We ran r2SCAN+D4 on As8O13 (R-3m) and found that its mean atomic volume is 16.0 Å³/atom.

We ran DFT (PBEsol) on Cu₆Sb (P4/mmm, tetragonal) and found that its mean atomic volume is 13.7 Å³/atom.

We ran r2SCAN+rVV10 on K₄PN₃ (R3, rhombohedral) and found that its mean atomic volume is 19.8 Å³/atom.

We ran rev-vdW-DF2 on (AsBr₃)(BrCl)₃ (R3, rhombohedral) and found that its mean atomic volume is 31.7 Å³/atom.

When KNbO3 (P4mm) is measured, the volume is 12.98 Å³/atom (diffraction). We ran r2SCAN meta-GGA on KNbO₃ (R3m, rhombohedral) and found that its mean atomic volume is 27.8 Å³/atom.

We ran r2SCAN meta-GGA on GaSi₂P (R3m, rhombohedral) and found that its mean atomic volume is 20.2 Å³/atom.

We ran r2SCAN meta-GGA on KIr₂As₂ (I4/mmm, tetragonal) and found that its mean atomic volume is 21.7 Å³/atom.

When LiFeSe₂ (I-42d, tetragonal) is calculated with r2SCAN+rVV10, the mean atomic volume is 22.6 Å³/atom.

We ran r2SCAN meta-GGA on Ca₂Pb₅Sb (P4/mmm, tetragonal) and found that its mean atomic volume is 29.4 Å³/atom.

When ScAl₂O₃N (R3m, rhombohedral) is calculated with r2SCAN meta-GGA, the mean atomic volume is 10.4 Å³/atom.

We ran r2SCAN meta-GGA on Li₂ZnMo₂N₄ (P-3m1, trigonal) and found that its mean atomic volume is 9.3 Å³/atom.

When BaMgBi₂ (I4/mmm, tetragonal) is calculated with r2SCAN meta-GGA, the mean atomic volume is 34.7 Å³/atom.

When Ga₃Sb₂As (Cmc2₁, orthorhombic) is calculated with r2SCAN+rVV10, the mean atomic volume is 26.3 Å³/atom.

We ran r2SCAN meta-GGA on MgScAlO4 (R3m) and found that its mean atomic volume is 10.8 Å³/atom.

We ran r2SCAN+rVV10 on Li6ZnO4 (P42/nmc) and found that its mean atomic volume is 8.8 Å³/atom.

We ran HSE06 hybrid DFT on Ca₄GeS₅ (I4/mmm, tetragonal) and found that its mean atomic volume is 22.6 Å³/atom.

In the lab, K2PdBr4 (P4/mmm) shows a volume of 33.79 Å³/atom (diffraction). When K₂PdBr₄ (P4/mmm, tetragonal) is calculated with HSE06+D3, the mean atomic volume is 31.7 Å³/atom.

Experimentally, PdSn2 (I41/acd) has a volume of 21.37 Å³/atom (diffraction). We ran r2SCAN meta-GGA on PdSn₂ (Cmce, orthorhombic) and found that its mean atomic volume is 21.8 Å³/atom.

When CsK₄Bi₂I (P4/mmm, tetragonal) is calculated with DFT (PBE), the mean atomic volume is 52.3 Å³/atom.

When KNaSe₂S (P2₁, monoclinic) is calculated with r2SCAN+rVV10, the mean atomic volume is 25.8 Å³/atom.

We ran r2SCAN meta-GGA on Y₅GaGe₂ (Cmcm, orthorhombic) and found that its mean atomic volume is 25.6 Å³/atom.

When Ba₅Ac₂Nb₁₆O₄₀ (P2/m, monoclinic) is calculated with r2SCAN meta-GGA, the mean atomic volume is 13.7 Å³/atom.

We ran r2SCAN meta-GGA on Tc₂Os₇C (P-6m2, hexagonal) and found that its mean atomic volume is 13.2 Å³/atom.

Experimentally, Li2CdSnS4 (Pmn21) has a volume of 22.48 Å³/atom (296 K, diffraction). We ran r2SCAN+rVV10 on wurtz-stannite Li₂CdSnS₄ and found that its mean atomic volume is 22.4 Å³/atom.

We ran r2SCAN meta-GGA on KNi₃In₅ (P6/mmm, hexagonal) and found that its mean atomic volume is 24.1 Å³/atom.

When Ca₃Ag₃AuP₂ (P-62m, hexagonal) is calculated with r2SCAN meta-GGA, the mean atomic volume is 20.7 Å³/atom.

When BaI₄ (Cmcm, orthorhombic) is calculated with r2SCAN+rVV10, the mean atomic volume is 42.6 Å³/atom.

When Hf₃TiO₈ (P2, monoclinic) is calculated with r2SCAN meta-GGA, the mean atomic volume is 11.7 Å³/atom.

When Cs₃RhCl₂F₄ (I4/m, tetragonal) is calculated with r2SCAN+rVV10, the mean atomic volume is 24.7 Å³/atom.

We ran r2SCAN+rVV10 on Rb₃LuF₆ (I4/mmm, tetragonal) and found that its mean atomic volume is 22.1 Å³/atom.

We ran r2SCAN meta-GGA on BaInGe (P3m1) and found that its mean atomic volume is 31.8 Å³/atom.

As measured, FeCN2 (P63/mmc) has a volume of 10.87 Å³/atom (293 K, diffraction). We ran r2SCAN meta-GGA on FeCN₂ (P6₃/mmc, hexagonal) and found that its mean atomic volume is 10.2 Å³/atom.